TaCo3 (R-3m): calculated and measured properties

### Lattice constant a
| source | value | notes |
|---|---|---|
| DFT (PBE) | 5.154 Å | calculated |
| DFT (PBEsol) | 5.089 Å | calculated |
| r2SCAN meta-GGA | 5.109 Å | calculated |
| expt. | 5.186 Å | diffraction |

### Lattice constant c
| source | value | notes |
|---|---|---|
| DFT (PBE) | 18.74 Å | calculated |
| r2SCAN meta-GGA | 18.59 Å | calculated |
| DFT (PBEsol) | 18.5 Å | calculated |
| expt. | 18.87 Å | diffraction |

### Volume
| source | value | notes |
|---|---|---|
| DFT (PBE) | 11.97 Å³/atom | calculated |
| PET-OMat-S (machine-learned potential) | 12.01 Å³/atom | calculated |
| BEEF-vdW | 12.07 Å³/atom | calculated |
| EAM (force field) | 12.26 Å³/atom | calculated |
| r2SCAN meta-GGA | 11.84 Å³/atom | calculated |
| SevenNet-l3i5 (machine-learned potential) | 12.02 Å³/atom | calculated |
| DFT (PBEsol) | 11.53 Å³/atom | calculated |
| MACE-MPA-0 (machine-learned potential) | 12.19 Å³/atom | calculated |
| PET-OMAD-S (machine-learned potential) | 11.53 Å³/atom | calculated |
| expt. | 12.21 Å³/atom | diffraction |